DFT results

Formula & Space group & System & lab value & Functional & Remark & Atomic volume [Å3/atom] \\
\hline
Hg₄Se₂TeS & P3m1, no. 156 & SL with (m, n) = (2, 2) & - & MACE-MPA-0 (machine-learned potential) & - & 31.6 \\
anatase TiO2 & I41/amd & - & volume = 11.37 Å³/atom (298 K, diffraction) & SevenNet-l3i5 (machine-learned potential) & - & 11.7 \\
CdZnSeTe & P3m1 & - & - & MACE-MPA-0+D3(BJ) (machine-learned potential) & - & 28.6 \\
NbCr2RuC2 & P4mm & - & - & PET-OMat-S (machine-learned potential) & - & 11.3 \\
In₂GaAlO₆ & R3, no. 146 & - & - & GGA-PBE & - & 11.0 \\
ScInN₂ & I4₁/amd, no. 141 & - & - & GGA-PBEsol & - & 11.9 \\
SnGeSi₆ & P3m1, no. 156 & SL with (m, n) = (1, 1) & - & LDA & - & 21.3 \\
HfBiZn & P4/mmm & 1 + 1 superlattice & - & PET-OMat-S (machine-learned potential) & doubtful: it relaxed to a cell whose proportions differ from the given one's by over 8% & 23.8 \\